First-principles data

trigonal Br6 Cl1 Cr3 Te1 [P3m1] / r2SCAN+rVV10 / V/N: 26.0 Å³/atom
tetragonal ferrous oxide [I-4m2] / r2SCAN+rVV10 / V/N: 11.5 Å³/atom; vs expt.: FeO (R-3m): volume 10.05 Å³/atom (10 K, diffraction)
triclinic Ca2 O4 V1 [P-1] / r2SCAN+U / V/N: 12.0 Å³/atom
monoclinic Al1 Bi1 Mg2 O6 [C2] / r²SCAN / V/N: 11.7 Å³/atom
NaSrP [P63/mmc] / LAK / V/N: 25.2 Å³/atom
Pa2Al [R-3m] / optB86b-vdW / V/N: 22.6 Å³/atom
hexagonal O2 Rb1 Y1 [P63/mmc] / r²SCAN / V/N: 17.0 Å³/atom
monoclinic Be1 C2 Ca1 O6 [C2] / HSE / V/N: 13.8 Å³/atom